Simulation summary

- Au$_{2}$CuVTe$_{4}$ (space group P$\bar{4}$2m, No. 111): r2SCAN+SOC atomic volume 28.6 Å³ per atom
- KTlH$_{2}$F$_{4}$ (space group I422, No. 97): GGA-PBEsol atomic volume 14.4 Å³ per atom
- IrAg$_{3}$ (space group Cmmm, No. 65): r²SCAN atomic volume 16.3 Å³ per atom
- Ga$_{3}$PAsN (space group Imm2, No. 44): optB88-vdW atomic volume 18.2 Å³ per atom
- AlB$_{4}$P$_{5}$ (space group R3m, No. 160): HSE atomic volume 13.1 Å³ per atom
- Cs$_{2}$RbKCl$_{4}$ (space group P2/m, No. 10): r²SCAN atomic volume 38.1 Å³ per atom
- BaSr$_{2}$Ca$_{2}$Te$_{5}$ (space group C2/m, No. 12): PBEsol+D3 atomic volume 34.6 Å³ per atom
- omega-phase Nb: GGA-PBEsol atomic volume 17.9 Å³ per atom [experiment: Nb (Im-3m): volume 17.98 Å³/atom (diffraction)]
- pyrochlore Ca$_{2}$Ta$_{2}$O$_{7}$, -4.5% uniaxial deformation along [111]: WC atomic volume 12.6 Å³ per atom [experiment: unstrained Ca2Ta2O7 (Fd-3m): volume 12.67 Å³/atom (diffraction)]
- GeS2 (space group P42/nmc): DFT-LDA atomic volume 20.8 Å³ per atom [experiment: GeS2 (I-42d): volume 22.88 Å³/atom (diffraction)]
- ScNiZn$_{4}$ (space group P$\bar{6}$m2, No. 187): OFR2 atomic volume 14.6 Å³ per atom
- Au$_{5}$SiSb (space group P4/mmm, No. 123): GGA-PBEsol atomic volume 18.3 Å³ per atom
- SrSnNb2O8 (space group C2/m): SevenNet-0 (machine-learned potential) atomic volume 17.3 Å³ per atom
- Zn8Te7S (space group P3m1): GGA-PBEsol atomic volume 26.7 Å³ per atom
- CsAg$_{2}$Br$_{3}$ (space group Immm, No. 71): GGA-PBEsol atomic volume 30.8 Å³ per atom
- V2Al (space group Cmcm): r²SCAN atomic volume 13.8 Å³ per atom
- HfZrCO (space group P4/mmm, No. 123): PET-OMAD-S (machine-learned potential) atomic volume 12.0 Å³ per atom
- TiRuNiAl (space group F$\bar{4}$3m, No. 216): DFT-LDA atomic volume 12.7 Å³ per atom
- NbV3CN3 (space group P3m1): PET-OMat-S (machine-learned potential) atomic volume 9.4 Å³ per atom
- TiSnO$_{4}$ (space group Cmmm, No. 65): GGA-PBEsol atomic volume 11.3 Å³ per atom
- LaCoSi$_{3}$ (space group Fmm2, No. 42): r2SCAN+rVV10 atomic volume 16.6 Å³ per atom
- Pb$_{2}$CdSnTe$_{4}$ (space group P2/m, No. 10): DFT-LDA atomic volume 30.2 Å³ per atom
- MgBeGe$_{2}$P$_{4}$ (space group I$\bar{4}$, No. 82), +2% biaxial strain parallel to (110): r²SCAN atomic volume 20.3 Å³ per atom
- Ge$_{7}$Si$_{3}$ (space group R3m, No. 160), +0.8% biaxial strain parallel to (11$\bar{2}$0): Tersoff (force field) atomic volume 22.1 Å³ per atom
- Ba$_{4}$SSe$_{3}$ (space group Pmmm, No. 47): PET-MAD-S 1.6 (machine-learned potential) atomic volume 35.7 Å³ per atom
- GaSbTeO6 (space group P312): DFT-LDA (remark: doubtful: it relaxed to a cell whose proportions differ from the given one's by over 8%) atomic volume 14.2 Å³ per atom
- CdHgSeTe (space group Pm, No. 6), +0.8% uniaxial deformation along [001]: N12 atomic volume 32.1 Å³ per atom
- GaVO4 (space group Cmcm): r²SCAN atomic volume 11.5 Å³ per atom
- CdGe$_{2}$SeTe$_{2}$ (space group P3m1, No. 156): DFT-LDA atomic volume 24.5 Å³ per atom
- Ni3SnN (space group Pm-3m): HSE atomic volume 11.4 Å³ per atom
- MgCd$_{2}$S$_{2}$Te (space group Imm2, No. 44): GGA-PBEsol atomic volume 26.9 Å³ per atom
- beta-NbH: DFT-LDA atomic volume 10.0 Å³ per atom